tetragonal W8Al3B [P422] was studied in MS1, where its mean density of states in a window of roughly ±0.4 eV centred on EF equals 0.637 states/eV per atom.

Within DFT-PBEsol, Ca2Pb3O8 [C2/m] (at 10 GPa) is found to have a cell volume per atom of 13.9 A^3/atom.

Within DFT-PBEsol, orthorhombic RbCsNa2SeS [Imm2] is found to have a compression modulus of 22 GPa.

orthorhombic gallium(II) sulfide (GaS) [Pnnm] (+2% uniaxial strain along [100]) was studied in DFT-PBEsol, where its low-frequency dielectric constant equals 11.2. In the lab, unstrained GaS (P63/mmc) shows a static permittivity of 8.63 (average over crystal directions).

BaPbI [R-3m] (+3% uniaxial strain along [11-20], other dimensions held) was studied in rev-vdW-DF2, where its calculated bandgap equals 0.00 eV.

monoclinic Sc4GaPS2 [P2/m] was studied in hybrid DFT (HSE06), where its cell volume per atom equals 18.7 A^3/atom.

triclinic NaSnAlF6 [P1] was studied in AM05, where its conduction-band effective mass equals 0.79 m_e.

Within AM05, Mg3Se2Te [Imm2] (remark: without LO-TO splitting) is found to have a maximum zone-center phonon frequency (no LO-TO splitting) of 287 cm^-1.

tetragonal hafnium orthosilicate (HfSiO4) [I4_1/amd] (+3% biaxial strain in the (001) plane) was studied in DFT (r2SCAN) (remark: without LO-TO splitting), where its maximum zone-center phonon frequency (no LO-TO splitting) equals 992 cm^-1. Experiment gives unstrained HfSiO4 (I41/amd) a highest zone-centre phonon of 1022 cm⁻¹ (powder, Raman spectroscopy).

Within SevenNet-l3i5 (machine-learned potential), cubic copper selenophosphate (Cu3PSe4) [P-43m] is found to have a longitudinal sound velocity vl (polycrystalline) of 4.043 km s⁻¹, a polycrystalline transverse sound velocity of 1.751 km s⁻¹ and a θD from the mean sound velocity of 213.4 K.

Within r²SCAN+D3(BJ), monoclinic Sb2O2Se [P2_1/m] (remark: doubtful) is found to have a hole eff. mass (directional harmonic avg.) of 0.904 m_e.

cubic MoMn2Al [Fm-3m] (-1.5% biaxial strain in the (001) plane) was studied in MACE-MPA-0 (machine-learned potential), where its lowest optical phonon frequency at Γ (imaginary shown as negative) equals 197.8 cm^-1.